Computed values

Formula & Symmetry & Case & Functional & Remark & Result & lab value \\
\hline
Rb$_2$PdAsP & P2$_1$/m, monoclinic & (001) in-plane biaxial strain of -1.2% & hybrid DFT (HSE06) & - & calculated smallest direct gap 1.827 eV & - \\
Ca2CdZnTe4 & I-4 & - & DFT (r2SCAN) & - & lowest optical phonon at the zone centre (negative if imaginary) 43.71 cm⁻¹; mean lattice thermal conductivity at 300 K 1.266 W/(m K); lattice thermal conductivity across the c axis at 300 K 1.322 W/(m K); lattice thermal conductivity along the c axis at 300 K 1.152 W/(m K); mean lattice thermal conductivity at 300 K with a single isotope of each element 1.274 W/(m K) & - \\
Be$_3$ZnTe$_4$ & P$\bar{4}$3m, cubic & - & hybrid DFT (HSE06) & - & lowest optical phonon at the zone centre (negative if imaginary) 80.91 cm⁻¹ & - \\
zinc-blende GaAs & - & applied [001]–[110] shear of +2.25% & DFT (r2SCAN) & - & lowest optical phonon at the zone centre (negative if imaginary) 261.5 cm⁻¹ & - \\
Sn3PO4F3 & R3 & - & B1WC & - & calculated band gap 4.87 eV & band gap = 4.31 eV (powder, 295 K, diffuse reflectance) \\
Nb5Mo3 & P4/mmm & at 1.5 GPa & WC & - & calculated band gap 0.00 eV & - \\
MoNb2W3 & P4/mmm & - & SG4 & - & volume 16.2 Å³ per atom & - \\
Sn7Ge & I-42m & - & DFT-PBEsol & - & density of states within about 0.4 eV of the Fermi level 0.493 states/eV per atom; highest zone-centre vibration of the computed cell 156.9 cm⁻¹; energy of mixing from Sn and Ge in the I41/amd structure 11.76 meV/atom & - \\
YTaN$_2$O & Pmc2$_1$, orthorhombic & - & DFT (r2SCAN) & - & volume 12.6 Å³ per atom & - \\
GaAlTeSSe & P1 & - & MACE-MPA-0 (machine-learned potential) & - & volume 27.1 Å³ per atom & - \\
Mg2CdZn2O5 & R3m & - & DFT (r2SCAN) & - & volume 12.6 Å³ per atom & - \\
Na$_4$Ca$_4$As$_3$P & P$\bar{4}$3m, cubic & - & evGW0@r2SCAN & - & calculated band gap 2.78 eV & - \\
In$_4$GaAsSb$_4$ & Imm2, orthorhombic & P = 4.5 GPa & DFT (r2SCAN) & - & lattice constant a 4.399 Å; lattice constant b 4.397 Å; lattice constant c 31.09 Å; density 6.024 g/cm³; mean distance to the nearest neighbour 2.668 Å; shortest distance from In to its first shell of neighbours 2.618 Å & - \\
kotulskite (PdTe) & P63/mmc & +1% biaxial strain in the (0001) plane & PET-OMat-S (machine-learned potential) & - & volume 22.3 Å³ per atom & unstrained PdTe (P63/mmc): volume = 21.17 Å³/atom (diffraction) \\
WO2 & Fm-3m & +0.5% biaxial strain in the (001) plane & hybrid DFT (HSE06) & - & calculated band gap 0.00 eV & - \\
HfTi$_2$Ag$_2$NiAl$_3$ & Amm2, orthorhombic & - & r2SCAN+rVV10 & - & formation energy -0.29 eV per atom & - \\
TaWMo$_4$ & Cmmm, orthorhombic & - & rev-vdW-DF2 & - & density of states within about 0.2 eV of the Fermi level 0.496 states/eV per atom & - \\
RbBeBr$_3$ & Cmc2$_1$, orthorhombic & - & PET-OMat-S (machine-learned potential) & - & highest zone-centre vibration of the computed cell 530.5 cm⁻¹ & - \\
LaPdGaAl & R3m, rhombohedral & - & DFT-PBEsol & - & resistivity at 300 K 32.2 μΩ cm & - \\
Ga$_5$P$_4$As & Imm2, orthorhombic & - & revTPSS & doubtful: it includes the strain energy of another functional's geometry & formation energy -0.36 eV per atom & - \\
antiperovskite Co$_3$InN & - & - & DFT (r2SCAN) & - & formation energy -0.02 eV per atom & - \\
MgPb$_3$Sn$_2$Te$_6$ & C2/m, monoclinic & - & DFT (r2SCAN) & doubtful & mean electron effective mass 0.21 electron masses & - \\
In$_2$Ti$_2$O$_7$ & C2/m, monoclinic & (001) in-plane biaxial strain of -3% & MACE-MPA-0 (machine-learned potential) & without LO-TO splitting & highest zone-center phonon frequency 853 cm⁻¹ & - \\
ScZn$_2$SbS$_3$O$_3$ & P1, triclinic & - & AM05 & - & calculated band gap 0.96 eV & - \\